Within r2SCAN+D3(BJ), tetragonal Pd4S in P-421c, tetragonal (uniaxial [110] strain of +2%) is found to have a volume of 14.7 Å³/atom.
tetragonal Sc2InYTe2 in P4mm, tetragonal was studied in HSE06, where its volume equals 26.5 Å³/atom.
Within r2SCANh, monoclinic CsBrF2 in C2/m, monoclinic is found to have a volume of 31.0 Å³/atom.
thortveitite (Sc2Si2O7) in C2/m, monoclinic (+1.5% isotropic strain within the (100) plane) was studied in mBEEF, where its volume equals 11.9 Å³/atom. Measurements on unstrained Sc2Si2O7 (C2/m) find a volume of 11.47 Å³/atom (diffraction).
Within SevenNet-0 (machine-learned potential), 2H-SiC in P63mc (-3% uniaxial strain along [0001]) is found to have a volume of 10.3 Å³/atom. In the lab, unstrained SiC (P63mc) shows a volume of 10.34 Å³/atom (diffraction).
2H-YCuO2 in P63/mmc was studied in r2SCAN, where its volume equals 15.3 Å³/atom.
Within PBEsol, Nb4Cr in R-3m is found to have a volume of 16.2 Å³/atom.
Within HSE06, rhombohedral InTi2N in R3m, rhombohedral is found to have a volume of 14.1 Å³/atom.
Within HSE12, tetragonal Pd8TeS in P-4, tetragonal is found to have a volume of 15.8 Å³/atom.
Within PBEsol, tetragonal Ir in I4/mmm, tetragonal is found to have a volume of 14.5 Å³/atom. Experiment gives Ir (Fm-3m) a volume of 14.15 Å³/atom (diffraction).
Within r2SCAN, tetragonal CaCs2H2F2 in I4/mmm, tetragonal is found to have a volume of 22.6 Å³/atom.
Within CHGNet 0.3.0 (machine-learned potential), tetragonal Zn2Pt2Ba in I4/mmm, tetragonal (at 2 GPa) is found to have a volume of 21.0 Å³/atom.
Within r2SCAN+rVV10, monoclinic TiHf2S4Se2 in Cm, monoclinic is found to have a volume of 22.4 Å³/atom.
Within PET-OMat-S (machine-learned potential), tetragonal Ir3Fe in P4/mmm, tetragonal (+2.4% isotropic strain within the (110) plane) is found to have a volume of 14.4 Å³/atom.
Within PBEsol, cubic RhCuMnHf in F-43m, cubic is found to have a volume of 15.0 Å³/atom.
orthorhombic RbHS in Cmcm, orthorhombic was studied in HSE06, where its volume equals 26.8 Å³/atom.
cubic Pb in Im-3m, cubic was studied in r2SCAN, where its volume equals 31.0 Å³/atom. Experiment gives Pb (Fm-3m) a volume of 30.32 Å³/atom (diffraction).
Within r2SCAN+D3(BJ), trigonal WMoSe3Te in P3m1, trigonal is found to have a volume of 21.6 Å³/atom.
Within LDA, tetragonal Mg2SiTe4 in I-42m, tetragonal is found to have a volume of 32.5 Å³/atom.
orthorhombic NbTiGe in Pmmn, orthorhombic was studied in PET-OMAD-S (machine-learned potential), where its volume equals 16.5 Å³/atom.
CsBiN in C2/m (-1% biaxial strain in the (010) plane) was studied in PBEsol, where its volume equals 35.8 Å³/atom.
Within HSE06, rhombohedral Ga2Ir6Y3Gd in R3m, rhombohedral is found to have a volume of 17.8 Å³/atom.
monoclinic Ga2AgRh3 in P2/m, monoclinic was studied in PBEsol (remark: doubtful: it relaxed to a cell whose proportions differ from the given one's by over 8%), where its volume equals 14.0 Å³/atom.
orthorhombic Ge3SiO8 in Cmmm, orthorhombic was studied in PBEsol, where its volume equals 9.0 Å³/atom.
Within r2SCAN, triclinic Ga4Se3S5 in P1, triclinic is found to have a volume of 24.1 Å³/atom.
cubic AlLaCl6 in Fm-3m, cubic was studied in PBEsol, where its volume equals 32.4 Å³/atom.
Within r2SCAN, tetragonal CoSr2O2Cl2 in I4/mmm, tetragonal is found to have a volume of 17.7 Å³/atom.
rhombohedral As2S2Te in R3m, rhombohedral was studied in rVV10, where its volume equals 23.7 Å³/atom.
monoclinic Th4Si3GeSe4 in C2/m, monoclinic was studied in HISS, where its volume equals 23.5 Å³/atom.
Within PET-OMat-S (machine-learned potential), α-cristobalite-like CO2 in P41212, tetragonal is found to have a volume of 7.8 Å³/atom. As measured, CO2 (Pa-3) has a volume of 14.82 Å³/atom (150 K, diffraction).
tetragonal GaAgSe2 in P-4m2, tetragonal (uniaxial [110] strain of +1.6%) was studied in PBEsol, where its volume equals 24.4 Å³/atom. Experiment gives unstrained GaAgSe2 (I-42d) a volume of 24.42 Å³/atom (diffraction).
InAl3Ga3P4Sb3 in Cm was studied in r2SCAN+rVV10, where its volume equals 24.2 Å³/atom.